Calculations on LaNbS4 (#119) (external pressure of 3 GPa) with GGA-PBEsol (remark: doubtful) yield a N(E) within ~0.2 eV of E_F of 0.127 states/eV per atom.
With PET-OMAD-S (machine-learned potential), we obtain for Ti2Nb2MoN5 (#8) (biaxially strained by +2.4% in the (001) plane) a cell volume per atom of 10.2 A^3/atom.
Calculations on Cs6CoZnCl10 (I-42m) (-2.4% uniaxial strain along [110], other dimensions held) with GGA-PBEsol yield a net magnetization of 0.17 μ_B/atom.
With revTPSS, we obtain for MnSiCO (#8) an electron effective mass of 1.25 m_e.
In the lab, NiO (Fm-3m) shows a volume of 9.08 Å³/atom (diffraction). With rev-vdW-DF2, we obtain for nickel oxide (#129) a cell volume per atom of 10.4 A^3/atom.
Calculations on LiNbS3 (#161) with r2SCAN+D3(BJ)-ATM yield an electron effective mass of 0.72 m_e.
Calculations on Ca2AlTaO6 (#87) (-3% strain applied along the [100] axis) with LDA yield an E_strained − E_unstrained of 8.632 meV atom⁻¹ and a uniaxial tensile stress (negative in compression) of -8.372 GPa.
Calculations on neodymium cuprate (#139) with LDA yield a net magnetization of 0.79 μ_B/atom.
Calculations on CuHFCl (#160) (+2% biaxial strain in (0001), no Poisson relaxation) with PET-MAD-S 1.6+D3(BJ) (machine-learned potential) yield an E_strained − E_unstrained of 4.042 meV atom⁻¹ and an average of the two in-plane principal stresses (tension taken as positive) of 1.865 GPa.
Calculations on Ge2BiSb3Te8 (C222) with PET-MAD-S 1.6 (machine-learned potential) (remark: without LO-TO splitting) yield a top zone-centre optical mode of 152 1/cm.
Calculations on nickel cobalt sulfide (#227) with r²SCAN (remark: doubtful: it includes the strain energy of another functional's geometry) yield a formation energy of -0.56 eV per atom.
Calculations on BaSn3O4 (#8) (lattice parameters set to PbSn3O4 values) with rev-vdW-DF2 yield a calculated E_g of 0.80 eV.
With MACE-MPA-0 (machine-learned potential), we obtain for MgZnO2 (Pmn21) (-1% uniaxial strain along [010]) (remark: without LO-TO splitting) a top zone-centre optical mode of 521 1/cm.
Calculations on molybdenum sulfide selenide (#12) (biaxially strained by +2% in the (100) plane) with PET-OMat-S+D3(BJ) (machine-learned potential) yield an E_strained − E_unstrained of 10.25 meV atom⁻¹ and an average of the two in-plane principal stresses (tension taken as positive) of 4.353 GPa.
With LDA, we obtain for K2PtSeS (Pmmm) (-1.6% biaxial strain in the (001) plane) an a-axis length of 3.593 Å, a lattice constant b of 6.900 Å, a lattice constant c of 9.434 Å, a density ρ of 5.457 g/cm³, a mean NN distance of 2.707 Å and a minimum first-shell distance around Pt of 2.351 Å.
In experiments on WMoS4 (alloy, P63/mmc), the band gap is 1.4 eV (photoluminescence at ambient conditions). With GW (G0W0 from PBE), we obtain for WMoS4 (P-6m2) a calculated E_g of 1.28 eV.
With r2SCAN+rVV10, we obtain for ordered Hf0.75Zr0.25O2 (#115) (remark: doubtful) a m_h* (harmonic average over directions) of 1.230 m_e.
Calculations on MgZnHfSnO6 (#146) (under uniaxial strain of +2.4% in the [0001] direction, other dimensions fixed) with HSE06@PBE yield a calculated E_g of 4.84 eV.
With EAM (force field), we obtain for CoNi4Cu5 (P-6m2) (-3% biaxial strain in the (0001) plane) a cell volume per atom of 11.0 A^3/atom.
Calculations on CoIrGeSi (#31) with MACE-MPA-0 (machine-learned potential) (remark: doubtful: it relaxed to a cell whose proportions differ from the given one's by over 8%) yield an isotropic shear modulus μ (Hill approximation) of 78.49 GPa and a Young's modulus E in the Hill approximation of 204.5 GPa.
Calculations on Y3In4N7 (#12) with GGA-PBEsol yield a cell volume per atom of 13.3 A^3/atom.
With WC, we obtain for antiperovskite Co3SnC (biaxially strained by -1.2% in the (001) plane) a N(E) within ~0.2 eV of E_F of 0.825 states/eV per atom, a spin polarisation near the Fermi level of -6.14 %, a highest spin moment of any atom of 0.537 μ_B, an E_strained − E_unstrained of 4.228 meV atom⁻¹ and an average of the two in-plane principal stresses (tension taken as positive) of -5.228 GPa.
With GGA-PBE, we obtain for PbSi4C5 (#160) a density ρ of 5.273 g/cm³, a mean NN distance of 1.915 Å, an a-axis length of 3.218 Å, a lattice constant c of 40.00 Å and a Pb-site bond length averaged over the 4 nearest neighbours of 2.185 Å.
With WC, we obtain for Fe7Pt (Im-3m) a N(E) within ~0.2 eV of E_F of 0.898 states/eV per atom, a spin polarisation near the Fermi level of 7.99 % and a highest spin moment of any atom of 2.487 μ_B.
With HSE06@PBE, we obtain for RbAgAu6S4 (Cm) a calculated E_g of 1.67 eV.
With HSE06@PBE, we obtain for GeSi2O6 (#21) (biaxially strained by +3.6% in the (100) plane) a calculated E_g (direct) of 6.251 eV.
Calculations on AlTa2IrCo8 (#8) with PET-OMat-S (machine-learned potential) (remark: without LO-TO splitting) yield a top zone-centre optical mode of 347 1/cm.
Calculations on W2Mo2S3Se5 (#156) (biaxially strained by -3% in the (0001) plane) with LDA yield a m_h* (harmonic average over directions) of 1.293 m_e.
Calculations on HfMnW (#74) with SevenNet-0 (machine-learned potential) (remark: without LO-TO splitting) yield a top zone-centre optical mode of 249 1/cm.
With PBE+D3(BJ), we obtain for W2TiMoSe8 (#25) (biaxially strained by +2% in the (010) plane) a N(E) within ~0.4 eV of E_F of 0.317 states/eV per atom, an E_strained − E_unstrained of 9.872 meV atom⁻¹ and an average of the two in-plane principal stresses (tension taken as positive) of 3.912 GPa.
With HSE06@PBE, we obtain for Pb2Hg2S3Se (#156) (external pressure of 1.5 GPa) (remark: doubtful: the step to a band edge, which was taken from another method's bands, may not hold here) a calculated E_g of 1.07 eV.
With GGA-PBEsol, we obtain for Ga5As4Sb (Cm) (+4.5% uniaxial strain along [010]) an E_strained − E_unstrained of 14.11 meV atom⁻¹ and a uniaxial tensile stress (negative in compression) of 4.062 GPa.